DFT results

## AlB5As6 in P-62m
DFT-LDA results
calculated band gap E_g: 0.38 eV

## CdTe, biaxially strained by -1% in the (110) plane
GW (G0W0@PBE) results
calculated band gap E_g: 1.45 eV
observed: unstrained CdTe (F-43m): band gap 1.49 eV (300 K)

## NaSn2As2 in R-3m, +1.2% uniaxial strain along [1-100]
DFT (PBEsol) results
calculated band gap E_g: 0.00 eV
observed: unstrained NaSn2As2 (R-3m): band gap 0 eV (a metal, no gap)

## Hg2MgSTe2 in Imm2, +2% uniaxial strain along [100]
mBJ results
calculated band gap E_g: 0.80 eV